First-principles data

In experiments on Ga2O3 (β, monoclinic, C2/m), the smallest direct gap is 4.76 eV.
Task: estimate the DFT (PBE) result for Ga2O3 (gallium oxide) [#9].
Answer: calculated E_g (direct) 2.197 eV

Task: estimate the WC result for Bi1 Na1 O6 Zr2 [#38] (remark: doubtful: it includes the strain energy of another functional's geometry).
Answer: formation energy per atom -2.6 eV/atom

Q: What does DFT (PBE) give for Ti5S8 [C2/m]?
A: The calculated electronic band gap is 0.0 eV.

Task: estimate the GFN1-xTB (tight binding) result for Nb4 S5 Se3 [#156] (+3% biaxial strain in (0001), no Poisson relaxation).
Answer: density of states N(E) averaged over approximately E_F ± 0.4 eV 1.044 states/eV per atom, strain energy E_s 11.21 meV/atom and average in-plane stress (σ_xx + σ_yy)/2 (tensile > 0) 3.159 GPa

Task: estimate the DFT-LDA result for Nb1 Se2 Te2 W1 [#156] (ε_biax = -1.6% in the (0001) plane).
Answer: calculated electronic band gap 0.0 eV

Q: What does SevenNet-l3i5 (machine-learned potential) give for Na3AsS4 (sodium thioarsenate) [#114]?
A: The single-crystal elastic constant C11 is 38.18 GPa, the single-crystal elastic constant C12 is 7.17 GPa, the single-crystal elastic constant C13 is 10.74 GPa, the single-crystal elastic constant C33 is 30.35 GPa and the single-crystal elastic constant C44 is -8.23 GPa.

Q: What does DFT (PBEsol) give for Sr2FeNbO6 (strontium iron niobate) [#123] (lattice fixed to that of Ba2FeNbO6)?
A: The magnetization M is 0.4 μB/atom.

Task: estimate the HSE06@PBE result for Ge1 Mg2 O6 Si1 [#9].
Answer: calculated electronic band gap 5.5 eV

Q: What does DFT (PBE) give for Al3 O6 Sc1 [#146] (remark: without LO-TO splitting)?
A: The top zone-centre optical mode is 693 cm^-1.

Q: What does DFT (PBE) give for Ba2 O6 Re1 Tl1 [#225]?
A: The atomic volume is 18 Å^3/atom.

Experiment gives Si3N4 (P63/m) a highest zone-centre phonon of 1047 cm⁻¹ (Raman).
Q: What does DFT (PBE) give for β-Si3N4 [P63/m] (started as P63) (remark: without LO-TO splitting)?
A: The top zone-centre optical mode is 1027 cm^-1.

Q: What does DFT-LDA give for Mo1 Na1 S3 [#221]?
A: The density of states N(E) averaged over approximately E_F ± 0.2 eV is 0.544 states/eV per atom, the isotropic shear modulus μ (Hill approximation) is 31.93 GPa, the Young's modulus E in the Hill approximation is 86.36 GPa, the single-crystal elastic constant C11 is 159.7 GPa, the single-crystal elastic constant C12 is 66.25 GPa and the single-crystal elastic constant C44 is 24.64 GPa.

In experiments on Nb2O5 (C2/c), the volume is 11.91 Å³/atom (diffraction).
Q: What does DFT (PBE) give for Nb2O5 (niobium pentoxide) [#139] (remark: doubtful)?
A: The atomic volume is 19 Å^3/atom.

Task: estimate the hybrid DFT (HSE06) result for Hf1 O8 Zr3 [#21].
Answer: calculated electronic band gap 5.6 eV

In the lab, Al0.5Ga1.5O3 (alloy, monoclinic beta, C2/m) shows a band gap of 5.15 eV (film, XPS energy loss onset).
Q: What does GLLB-SC give for Ga3AlO6 [Cm] (-0.5% biaxial strain in the (100) plane)?
A: The calculated E_g (direct) is 4.833 eV.

Q: What does DFT (r2SCAN) give for tetragonal barium carbide?
A: The atomic volume is 23 Å^3/atom.

Q: What does PET-OMat-S (machine-learned potential) give for Pb1 S1 Se1 Zn1 [#123]?
A: The min. optical phonon freq. at Γ (imag. as negative) is -139.2 cm^-1.

Q: What does PET-OMat-S (machine-learned potential) give for Cu3 La1 Pt2 [#191] (under uniaxial strain of +0.8% in the [1-100] direction)?
A: The strain energy E_s is 0.410 meV/atom and the uniaxial tensile stress (negative in compression) is 0.930 GPa.

Task: estimate the PBE+U result for Co2 Mg2 O5 Zn1 [#1].
Answer: unit-cell edge length a 4.275 angstrom, b lattice parameter 5.233 angstrom and lattice parameter c 5.247 angstrom

Q: What does DFT (PBE) give for Bi1 K1 O6 Sn2 [#38] (under uniaxial strain of +1% in the [010] direction)?
A: The atomic volume is 14 Å^3/atom.

Q: What does DFT (PBE) give for YLuO3 [R32] (-2% biaxial strain in the (11-20) plane)?
A: The strain perpendicular to the (11-20) plane is 1.632 %.

Q: What does PET-OMAD-S (machine-learned potential) give for Au1 Cl6 Cs2 P1 [#123]?
A: The atomic volume is 27 Å^3/atom.

Task: estimate the DFT (PBEsol) result for In2GaAl3N6 [Cm] (-0.8% uniaxial strain along [010]).
Answer: unit-cell edge length a 11.94 angstrom, b lattice parameter 3.223 angstrom, lattice parameter c 7.818 angstrom, theoretical density 5.301 g/cm^3, avg. NN distance r_NN 1.938 angstrom and shortest bond length from In to its first coordination sphere 2.084 angstrom

Q: What does WC give for HfN (hafnium nitride) [#187] (remark: doubtful: it includes the strain energy of another functional's geometry)?
A: The relative energy vs. the P63/mmc polymorph is 365.8 meV/atom.